Calculated properties

crystal & space group & experimental value & method & volume per atom [Å³/atom] \\
\hline
Ba$_{2}$CrO$_{4}$ & P2$_{1}$/m & Ba2CrO4 (Pna21): volume 16.76 Å³/atom (diffraction) & DFT (PBE) & 19 \\